Calculated properties

| Crystal | Symmetry | Case | Method | Remark | Result | observed |
|---|---|---|---|---|---|---|
| tetragonal triuranium silicide | - | - | DFT-HSE06 | - | formation energy -0.36 eV per atom | formation enthalpy = -22 kcal/mol, or -0.239 eV/atom (298 K) |
| CsCl-type ruthenium aluminide | - | - | AM05 | - | isotropic shear modulus 117 GPa; isotropic Young's modulus 298 GPa; isotropic Poisson's ratio 0.276; elastic constant C11 343 GPa; elastic constant C12 162 GPa; elastic constant C13 162 GPa | shear modulus = 106 GPa (polycrystal, experimental column of Table 8), Young's modulus = 267 GPa, Poisson's ratio = 0.28 (polycrystal, experimental column of Table 8) |
| gamma-tungsten oxide (W18O49) | - | - | r²SCAN0 | - | formation energy -2.18 eV per atom | formation enthalpy = -13800 kJ/mol (monoclinic) |
| Pb5S2I6 | C2/m | - | RPBE | it relaxed far from the starting structure | volume 47.6 Å³ per atom | volume = 35.26 Å³/atom (diffraction) |
| chalcopyrite CuGaTe2 | I-42d | - | DFT-r2SCAN | - | lattice constant a 6.030 Å; lattice constant c 12.014 Å | a = 6.013, c = 11.92 Å (chalcopyrite) |
| orthorhombic bismuth sulfide | - | - | r²SCAN+D4 | - | formation energy -0.45 eV per atom | formation enthalpy = -34.2 kcal/mol (bismuthinite) |
| α-titanium aluminum carbide 312 | - | - | PBEsol, Reuss's bound at 300 K, on the crystal relaxed again in that | - | bulk modulus 161 GPa | bulk modulus = 165 GPa (sound velocities) |
| ilmenite (iron(II) titanate) | - | geometry optimized at the r²SCAN+U level | G0W0 from r²SCAN+U | - | theoretical least direct gap 1.88 eV | - |
| calcite-type GaBO3 | R-3c | - | r²SCAN0 | - | volume 8.4 Å³ per atom | volume = 8.53 Å³/atom (100 K, diffraction) |
| rock-salt lutetium nitride | - | - | r²SCAN0 | - | volume 13.4 Å³ per atom | volume = 13.53 Å³/atom (diffraction) |
| La3CuGeSe7 | P63 | - | BLYP | - | volume 28.1 Å³ per atom | volume = 25.46 Å³/atom (diffraction) |
| scheelite strontium tungstate | - | single point on the r2SCAN geometry | B3LYP | - | theoretical band gap 6.37 eV | - |
| YVO4 | I41/amd | - | PBE+U | - | static dielectric constant 12.6 | static permittivity = 11.03 (polycrystal, microwave TE01δ resonator) |
| Zr2InC MAX phase | - | - | MS2 | - | volume 18.2 Å³ per atom | - |
| potassium thioantimonate (K3SbS4) | Cmc21 | - | DFT-PBEsol | - | formation energy -0.90 eV per atom | - |
| antifluorite magnesium plumbide | - | - | AM05 | - | bulk modulus 38 GPa | bulk modulus = 38.6 GPa |